Simulation summary

Q: What does r2SCAN give for GaCuTe2 in P-4m2, No. 115?
A: The volume per atom is 27 Å³ per atom.

Task: estimate the r2SCAN+rVV10 result for Pb5Te4Se in R-3m, No. 166.
Answer: volume per atom 33 Å³ per atom

Task: estimate the vdW-DF-cx result for TlIn2Cl3 in C2/m.
Answer: volume per atom 29 Å³ per atom

Q: What does r2SCAN give for Cu4TlS3 in P4/mmm, No. 123?
A: The volume per atom is 18 Å³ per atom.

Task: estimate the rev-vdW-DF2 result for Hg2BF5 in Imm2, No. 44.
Answer: volume per atom 17 Å³ per atom

Q: What does r2SCAN give for Ni2RhH3 in I4/mmm?
A: The volume per atom is 7 Å³ per atom.

Q: What does r2SCAN give for Ag3AsO4 in P-43n, No. 218?
A: The volume per atom is 14 Å³ per atom.
When it is measured, the volume is 14.31 Å³/atom (diffraction).

Task: estimate the PBE result for NiFeTi2 in Fm-3m, No. 225.
Answer: volume per atom 13 Å³ per atom